DFT results

We ran DFT (LDA) on hexagonal Sc3Pd2Zn3Si (space group No. 189) and found that its theoretical energy gap is 0.00 eV.

We ran hybrid DFT (HSE06) on hexagonal ordered RbAgSe0.5Te0.5 (space group No. 187) (-3% biaxial strain parallel to (10-10)) (remark: without LO-TO splitting) and found that its highest Γ-point phonon frequency is 163 cm^-1.

When orthorhombic FeIr5 (space group No. 65) (+1.2% [100] uniaxial strain) is calculated with hybrid DFT (HSE06), the magnetization M is 0.00 Bohr magnetons per atom.

When tetragonal RbInF2Cl2 (space group No. 123) is calculated with hybrid DFT (HSE06), the lowest photon energy hν with α ≥ 10 μm⁻¹ is 6.325 eV, the optical reflectivity at a wavelength of 589 nm is 4.838 %, the refractive index n (λ = 589 nm) is 1.564, the optical extinction coefficient at a wavelength of 589 nm is 0.000, the refractive index n (λ = 193 nm) is 1.787 and the optical extinction coefficient at a wavelength of 193 nm is 0.164.

We ran hybrid DFT (HSE06) on zircon-type scandium orthovanadate (at 8 GPa) and found that its cell parameter a is 6.666 Å, its c-axis lattice parameter is 6.028 Å, its density ρ is 3.966 g/cm^3, its avg. NN distance rNN is 1.747 Å, its shortest Sc–neighbor distance in the first coordination shell is 2.088 Å and its distance from scandium to the furthest atom in its first coordination sphere is 2.329 Å. In experiments on ScVO4 (I41/amd) at ambient pressure, a = 6.78, c = 6.12 Å (diffraction) and the density is 3600 kg/m³.

We ran DFT (r2SCAN) on tetragonal ordered Hf0.5Ti1.5Cu (space group No. 99) and found that its bulk resistivity at room temperature is 36.5 uOhm cm.

When rhombohedral Sr3Bi2Se4Te2 (space group No. 166) is calculated with HISS, the theoretical energy gap is 1.42 eV.

We ran optB88-vdW on HfSe2 (space group P63mc) and found that its volume per atom is 25.8 Å3/atom.

When orthorhombic RuCoAl (space group No. 63) is calculated with PET-OMat-S (machine-learned potential), the lowest q = 0 optical phonon frequency ν_opt (minus sign if imaginary) is 25.24 cm^-1.

We ran rVV10 on orthorhombic diphosphorus trisulfide (space group No. 62) and found that its theoretical energy gap is 0.76 eV.

We ran SOGGA on Ba4Tl3InBi2As2 (space group Cm) (remark: doubtful: it includes the strain energy of another functional's geometry) and found that its formation energy is -0.62 eV/atom.

We ran DFT-PBEsol on tetragonal ordered PtNiGe0.5Si0.5 (space group No. 99) and found that its formation energy is -0.56 eV/atom.

When tetragonal NiCuIn4 (space group No. 97) is calculated with PET-OMat-S (machine-learned potential), the Hill shear modulus is 14.71 GPa, the isotropic Young's modulus in the Voigt–Reuss–Hill (VRH) scheme is 41.27 GPa, the stiffness matrix element C11 is 100.5 GPa, the stiffness matrix element C12 is 59.39 GPa, the stiffness matrix element C13 is 59.73 GPa and the stiffness matrix element C33 is 80.84 GPa.

When orthorhombic RbBa2TaO5 (space group No. 71) ((010)-plane biaxial strain: +1.6%, cell clamped out of plane) is calculated with DFT (r2SCAN) (remark: without LO-TO splitting), the highest Γ-point phonon frequency is 665 cm^-1.

We ran vdW-DF3-opt1 on tetragonal Zn2YSnN (space group No. 123) (lattice parameters set to Mg2YSnN values) and found that its electronic density of states near the Fermi level (within about 0.2 eV) is 0.186 states/eV per atom.

We ran HISS on tetragonal Ta2HfC2Si (space group No. 107) and found that its theoretical energy gap is 0.00 eV.